First-principles data

compound & space group & case & measured & theory & remark & result \\
\hline
Cu2Ti3TeP6O24 & R3 & +3% equibiaxial strain in (0001) & - & r²SCAN & - & calculated smallest valence-to-conduction band gap at the same k-point 0.811 eV \\
ordered Zr0.5Ti0.5S2 & P-3m1 & strained +1.8% in shear between [0001] and [1-100] & - & PBE+D3(BJ) & - & lowest ω_opt(Γ) (< 0 if imaginary) 36.65 cm-1 \\
ordered BaTe0.25Se0.75 & Pm-3m & - & - & GGA-PBE & - & calculated band-gap energy 1.89 eV \\
Cd & Im-3m & - & - & r²SCAN & doubtful & mean Fermi speed 15.01 10⁵ m/s; E − E_hcp 92.78 meV atom⁻¹ \\
BaPbZr2O6 & Pmm2 & - & - & HSE & - & calculated band-gap energy 4.87 eV \\
bromargyrite (silver bromide) & - & - & density 6.47 g/cm³ (face centered cubic), a = 5.77 Å (fcc) & GGA-PBEsol & - & crystal density 6.832 g/cm3; average nearest-neighbor distance 2.836 angstrom; cell length a 5.673 angstrom; Br-site bond length averaged over the 6 nearest neighbours 2.836 angstrom \\
trigonal tellurium & - & +1.5% equibiaxial strain in (10-10) & unstrained Te (P3121): volume 33.99 Å³/atom (diffraction) & revPBE+D3(BJ) & - & average volume per atom 31.1 Å³ per atom \\
HgBiSeS2 & - & ultrathin sheet & - & GGA-PBEsol & - & electron affinity χ 4.32 eV \\
ScSbSe2Te & - & sheet, +0.5% biaxial strain in its plane & - & GGA-PBE & doubtful & IP 4.62 eV \\
ordered Zr0.5Ti0.5Si & Pmn21 & -1% equibiaxial strain in (010) & - & r²SCAN & - & density of states within about 0.2 eV of the Fermi energy 0.280 states/eV per atom \\
Ba3Ti2ZrO9 & Cmmm & - & - & r²SCAN+rVV10 & doubtful & harmonic mean of the directional hole effective masses 1.399 m0 \\
SnSi5C6 & P3m1 & +1.5% equibiaxial strain in (10-10) & - & GGA-PBEsol & - & E_strained − E_unstrained 7.466 meV atom⁻¹; mean biaxial stress (tension positive) 7.018 GPa \\
La2Ag4SnGa & R-3m & - & - & DFT-LDA & - & enthalpy of formation -0.36 eV atom⁻¹ \\
wurtzite magnesium oxide & P63mc & under biaxial strain of +2% in the (10-10) plane, other dimensions fixed & unstrained MgO (Fm-3m): band gap 8.0 eV (probably optical gap) & HSE06@PBE & - & calculated smallest valence-to-conduction band gap at the same k-point 4.796 eV \\
SbNbO4 & P21/c & - & - & WC & doubtful: it includes the strain energy of another functional's geometry & ΔE (vs. Cmmm phase) -166.1 meV atom⁻¹ \\
Re3Mn3Pt2 & P-6m2 & - & - & GGA-PBE & doubtful & density of states within about 0.2 eV of the Fermi energy 0.415 states/eV per atom \\